First-principles data

Within PBEsol0, LiO in P-62m is found to have a calculated E<sub>g</sub>^dir of 5.785 eV. Experimentally, LiO (P63/mmc) has an optical gap of 3.0 eV (powder, 295 K, UV/Vis diffuse reflectance).
TiMo3 in Immm was studied in DFT (LDA), where its formation energy equals -0.17 eV per atom.
TaWRu<sub>4</sub>Rh<sub>2</sub> in C2/m was studied in PET-MAD-S 1.6 (machine-learned potential), where its atomic volume equals 14.3 Å^3/atom.
LuCuO<sub>2</sub> in R-3m (-1% biaxial strain in the (10-10) plane) was studied in MACE-MPA-0 (machine-learned potential), where its strain energy E<sub>s</sub> equals 2.463 meV/atom and its average in-plane stress (σ<sub>xx</sub> + σ<sub>yy</sub>)/2 (tensile > 0) equals -2.736 GPa.
KIrTe<sub>2</sub> in P-3m1 was studied in SevenNet-0 (machine-learned potential), where its formation energy equals -0.55 eV per atom.
BaPd2P2 in I4/mmm was studied in DFT (r2SCAN), where its electron-phonon resistivity at 300 K equals 72.3 μΩ-cm.
MgY<sub>2</sub>SiO<sub>6</sub> in I4/m (on the lattice of MgLa2SiO6) was studied in hybrid DFT (HSE06), where its calculated E<sub>g</sub> equals 5.13 eV.
Ga<sub>4</sub>Al<sub>2</sub>P<sub>3</sub>As<sub>3</sub> in P-4m2 was studied in DFT (PBEsol) (remark: doubtful), where its total (electronic + ionic) dielectric constant equals 12.9.
Within HISS, CsRbHOCl in P1 (remark: doubtful) is found to have a m<sub>h</sub>* (harmonic average over directions) of 2.004 m₀.
Within hybrid DFT (HSE06), RuNiIr in I4mm (on the lattice of RuNiCu) is found to have a calculated E<sub>g</sub> of 0.00 eV.
MgLa2Ag in Fm-3m was studied in hybrid DFT (HSE06), where its formation energy equals -0.16 eV per atom.
FeRu<sub>3</sub>Cu<sub>2</sub>Al<sub>6</sub> in I4mm was studied in DFT (PBEsol), where its polycrystalline P-wave velocity equals 6.681 km s⁻¹, its polycrystalline transverse sound velocity equals 3.797 km s⁻¹ and its θ<sub>D</sub> from the mean sound velocity equals 536.5 K.
Within DFT (r2SCAN), PbSnSeTe in R-3m (remark: without LO-TO splitting) is found to have an ω<sub>max</sub>(Γ) of 146 cm^-1.
MoSi2-type Ti<sub>2</sub>Pd was studied in vdW-DF3-opt2, where its D(E) averaged from about 0.2 eV below to about 0.2 eV above E<sub>F</sub> equals 0.634 states/eV per atom and its average v<sub>F</sub> equals 4.075 10⁵ m/s.
Sr<sub>2</sub>CdSe<sub>2</sub>F<sub>2</sub> in P-4m2 was studied in DFT (r2SCAN), where its softest optical mode frequency at q = 0 (negative if unstable) equals 61.02 cm^-1, its mean high-frequency relative permittivity equals 4.435 and its polarization-averaged long-wavelength refractive index equals 2.106.
InB4P5 in R3m was studied in hybrid DFT (HSE06), where its D(E) averaged from about 0.2 eV below to about 0.2 eV above E<sub>F</sub> equals 0.096 states/eV per atom.
Within HISS, Cu<sub>4</sub>Ni<sub>2</sub>Sn<sub>3</sub>Sb<sub>3</sub> in R32 is found to have an atomic volume of 18.0 Å^3/atom.
Mg3Sb2O8 in R-3m was studied in DFT (PBEsol), where its elastic stiffness coefficient c<sub>33</sub> equals 215.7 GPa, its elastic stiffness coefficient c<sub>44</sub> equals 46.09 GPa, its Voigt-Reuss-Hill Poisson ratio ν<sub>VRH</sub> equals 0.305, its polycrystalline P-wave velocity equals 6.229 km s⁻¹, its polycrystalline transverse sound velocity equals 3.301 km s⁻¹ and its θ<sub>D</sub> from the mean sound velocity equals 480.2 K.
Mg<sub>2</sub>SnO<sub>4</sub> in Pbam was studied in SOGGA, where its atomic volume equals 11.1 Å^3/atom.
CdMg3SeTe3 in Amm2 was studied in PET-OMat-S+D3(BJ) (machine-learned potential), where its bulk elastic modulus equals 39 GPa.
Within DFT (LDA), Hf<sub>2</sub>SnS<sub>4</sub>Se<sub>2</sub> in Cm is found to have a m<sub>h</sub>* (harmonic average over directions) of 0.936 m₀.
TaAlCo<sub>4</sub> in F-43m was studied in DFT (r2SCAN), where its atomic volume equals 11.8 Å^3/atom.
SrCuAsF in P4/nmm (+1.12% shear strain between [100] and [001]) was studied in hybrid DFT (HSE06), where its D(E) averaged from about 0.2 eV below to about 0.2 eV above E<sub>F</sub> equals 0.296 states/eV per atom, its strain energy E<sub>s</sub> equals 0.283 meV/atom and its shearing stress equals 0.442 GPa.
Within DFT (r2SCAN), LiAlTe<sub>2</sub> in I4/mcm is found to have a CBM effective mass of 0.31 m₀.
Cd<sub>3</sub>In<sub>2</sub>GaP<sub>3</sub>Se<sub>3</sub> in Cm (-0.8% biaxial strain in the (010) plane) was studied in DFT (PBEsol) (remark: without LO-TO splitting), where its ω<sub>max</sub>(Γ) equals 347 cm^-1.
Cs<sub>2</sub>LiSb in F-43m was studied in DFT (PBEsol) (remark: doubtful: the cell is unstable against strain in DFT), where its elastic stiffness coefficient c<sub>11</sub> equals 28.00 GPa, its elastic stiffness coefficient c<sub>12</sub> equals 11.15 GPa and its elastic stiffness coefficient c<sub>44</sub> equals -17.31 GPa.
Within MACE-MPA-0 (machine-learned potential), Pb<sub>2</sub>GaNbO<sub>6</sub> in P4/mmm (remark: without LO-TO splitting) is found to have an ω<sub>max</sub>(Γ) of 672 cm^-1.
Ti3MoRu2 in Cmmm was studied in hybrid DFT (HSE06), where its D(E) averaged from about 0.2 eV below to about 0.2 eV above E<sub>F</sub> equals 0.605 states/eV per atom.
ZrRh<sub>2</sub> in P6<sub>3</sub>/mmc was studied in SevenNet-0 (machine-learned potential), where its elastic stiffness coefficient c<sub>44</sub> equals 7.48 GPa, its Voigt-Reuss-Hill Poisson ratio ν<sub>VRH</sub> equals 0.450, its polycrystalline P-wave velocity equals 4.506 km s⁻¹, its polycrystalline transverse sound velocity equals 1.360 km s⁻¹ and its θ<sub>D</sub> from the mean sound velocity equals 181.2 K.
Ag<sub>2</sub>InBiCl<sub>6</sub> in R3 (on the lattice of Na2InBiCl6) was studied in DFT (PBEsol), where its calculated E<sub>g</sub> equals 2.48 eV.
PtNi in R-3m (-0.5% biaxial strain in the (11-20) plane) was studied in LDA+SOC, where its net magnetic moment μ equals 0.43 μB/atom. In experiments on unstrained Ni0.5Pt0.5 (alloy, Fm-3m), the saturation moment per atom is 0.22 μB (average moment per atom).
Within SG4, hexagonal Pd2Ge in P-62m (+5.4% shear strain between [0001] and [11-20]) is found to have a D(E) averaged from about 0.2 eV below to about 0.2 eV above E<sub>F</sub> of 0.242 states/eV per atom, a strain energy E<sub>s</sub> of 12.42 meV/atom and a shearing stress of 4.966 GPa.